formula, space group, system, experiment, method, remark, result
zinc-blende GaP, F-43m, "(110) surface, 17.3 Å film", ionisation energy = 6.01 eV ((110) face), PBEsol, -, ionization energy 5.3 eV
MnFeSSe, Pmm2, "sheet, 1 layer", -, r2SCAN, doubtful, magnetic moment 1.0 μB per atom